First-principles data

[r2SCAN] Rb2GeSeTe (space group P2_1/m, #11): volume per atom = 40.6 Å3/atom
[GFN1-xTB (tight binding)] SiC (space group Cmmm, #65): volume per atom = 15.3 Å3/atom; vs observed: SiC (24-layer polytype, R3m): volume 10.37 Å³/atom (diffraction)
[r2SCAN] HgCd2MgS4 (space group I-42m, #121), +0.5% (001) biaxial strain: minimum optical phonon frequency ω_min at the Γ point (imaginary modes negative) = 42.43 cm-1, orientationally averaged electronic relative permittivity εr,∞ = 5.498, n∞ (orientational average) = 2.345
[r2SCAN] GaSrAs (space group P3m1, #156): density ρ = 4.938 g cm⁻³, mean distance to the closest neighbouring atom = 2.800 angstrom, lattice parameter a = 4.177 angstrom, c-axis lattice parameter = 5.168 angstrom, ⟨dNN⟩ (As site, 3-fold coordination) = 2.630 angstrom
[HSEsol] PtK2Cl4 (space group P4/mmm, #123): theoretical smallest direct gap = 3.345 eV
[PBEsol] Sr4As2N (space group I4/mmm) (remark: without LO-TO splitting): highest optical phonon frequency at Γ = 390 cm-1
[r2SCAN] CaIr2SiGe (space group I4mm), -1% biaxial strain in the (100) plane: minimum optical phonon frequency ω_min at the Γ point (imaginary modes negative) = 127.6 cm-1
[HSE06] Mg4SSe3 (space group Pm-3m), -0.5% uniaxial strain along [001]: theoretical band-gap energy = 2.79 eV
[rev-vdW-DF2] Ag2Cs3Br (space group P4/mmm, #123), lattice fixed to that of Cs3Ag2I: minimum optical phonon frequency ω_min at the Γ point (imaginary modes negative) = 28.51 cm-1
[PBEsol+U] CaLaPrZn (space group I4/mmm): net spin moment = 0.74 μB per atom
[r2SCAN] Mo5Ta (space group Cmmm, #65), +2% (001) biaxial strain (remark: doubtful): E_strained − E_unstrained = 16.38 meV per atom
[PBEsol] SnNi3 (space group Pm-3m, #221), lattice fixed to that of Ni3Ga: DOS within ~0.2 eV of EF = 0.572 states/eV per atom, average vF = 1.770 10⁵ m/s, maximum atom-resolved spin moment = 0.000 μ_B
[PBEsol] GaCdCsCl6 (space group P312, #149): minimum optical phonon frequency ω_min at the Γ point (imaginary modes negative) = 44.77 cm-1, orientationally averaged electronic relative permittivity εr,∞ = 2.851, n∞ (orientational average) = 1.688, ne − no = -0.120
[PET-OMat-S (machine-learned potential)] In2PtIrMg4 (space group P-6m2, #187): polycrystalline shear modulus in the Voigt-Reuss-Hill approximation = 28.08 GPa, aggregate Young's modulus Y (VRH) = 75.75 GPa, elastic stiffness constant C11 = 140.8 GPa, elastic stiffness constant C12 = 98.61 GPa, elastic stiffness constant C13 = 39.55 GPa, elastic stiffness constant C33 = 128.8 GPa
[SevenNet-0 (machine-learned potential)] SnCu2BeSeS3 (space group P1, #1): polycrystalline shear modulus in the Voigt-Reuss-Hill approximation = 24.64 GPa, aggregate Young's modulus Y (VRH) = 66.18 GPa, largest normal-mode wavenumber at the simulation cell's Brillouin-zone center = 513.0 cm-1, energy of mixing ΔE_mix (reference states: BeCu2SnSe4 and BeCu2SnS4, both in space group I-4) = 6.420 meV per atom, ν (Hill average) = 0.343, polycrystalline longitudinal sound velocity = 4.745 km s⁻¹
[rev-vdW-DF2] γ-InSe (space group R3m), at 4.5 GPa: volume per atom = 26.5 Å3/atom